According to DFT (r2SCAN), Sc2MnAl3 [R-3m] has an atomic volume of 17.7 A^3/atom.
According to hybrid DFT (HSE06), Na2CuSbS4 [I-4] has an atomic volume of 24.7 A^3/atom.
At the PBE0 level, Sr23HgZr4O32 [#65] shows an atomic volume of 17.2 A^3/atom.
According to DFT (r2SCAN), HfTi4N [C2/c] has an atomic volume of 15.8 A^3/atom.
At the r²SCAN+rVV10 level, CsLiAl4Sb2Te4 [#119] shows an atomic volume of 31.7 A^3/atom.
At the DFT (r2SCAN) level, Ca4MgNi [#216] shows an atomic volume of 30.8 A^3/atom.
According to hybrid DFT (HSE06), LiCuZnSiS4 [#82] has an atomic volume of 18.9 A^3/atom.
At the r²SCAN+rVV10 level, Hg9O2F14 [#147] shows an atomic volume of 15.2 A^3/atom.
At the DFT (r2SCAN) level, AgAl2O4 [#10] shows an atomic volume of 11.1 A^3/atom.
At the r²SCAN+rVV10 level, monoclinic As2Se3 shows an atomic volume of 26.1 A^3/atom. Experiment gives it a volume of 25.93 Å³/atom (diffraction).
According to rev-vdW-DF2, FrRbS [#194] has an atomic volume of 36.0 A^3/atom.
At the r²SCAN+D3 level, NbAsO4 [#14] shows an atomic volume of 13.3 A^3/atom.
According to HSEsol, Mg2Zn9GaSe12 [#6] has an atomic volume of 23.2 A^3/atom.
At the DFT (r2SCAN) level, K3Ca12Bi4Se3Br9 [#155] shows an atomic volume of 31.9 A^3/atom.
At the DFT (r2SCAN) level, ZrRe12Tc12Ge4 [#217] shows an atomic volume of 15.0 A^3/atom.
According to DFT (r2SCAN), CsLa5Ge2Te4 [#11] has an atomic volume of 36.3 A^3/atom.